DFT results

[AM05] Li2SrNb2O7 (I4/mmm): average volume per atom = 11.9 Å3/atom [lab value: volume = 11.76 Å³/atom (diffraction)]